Ti6CO2 [P-31m, no. 162] by PBEsol+U => density of states N(E) averaged over approximately E_F ± 0.2 eV 0.758 states/eV per atom
ordered MgGe0.5Si0.5Sb2 [I-4, no. 82] by PET-OMat-S (machine-learned potential) => K_0 40 GPa
SrCaAu2Sn2 [P-3m1] by SevenNet-0 (machine-learned potential) => K_0 50 GPa
Ga2YLa [Amm2, no. 38] by SevenNet-l3i5 (machine-learned potential) => Hill-averaged shear modulus G_H 17.00 GPa, VRH Young's modulus 46.13 GPa, Poisson's ratio ν_H in the Hill approximation 0.357, longitudinal sound velocity v_l (polycrystalline) 3.623 km s⁻¹, polycrystalline transverse sound velocity 1.710 km s⁻¹, Debye temperature derived from elastic moduli 192.8 K
kesterite SnZnCu2Se4 [I-4, no. 82], +1.5% shear, axes [110] and [001] by r²SCAN+D3(BJ) (remark: doubtful: the gap is so narrow that the bands may be crossed or inverted) => theoretical E_gap 0.1 eV [experiment: unstrained SnZnCu2Se4 (tetragonal (kesterite or stannite), I-4): band gap = 0.93 eV (300 K, spectroscopic ellipsometry)]
HfZrCN [P4/mmm] by PET-OMAD-S (machine-learned potential) => K_0 237 GPa
ordered In0.2Al0.8P [R3m, no. 160], (0001) in-plane biaxial strain of +0.5% by BLYP+D3(BJ) => theoretical lowest direct bandgap 2.024 eV
ordered In0.4Al0.6As [R-3m, no. 166] by MACE-MPA-0 (machine-learned potential) => lowest zone-centre optic mode frequency (negative when imaginary) 48.27 cm^-1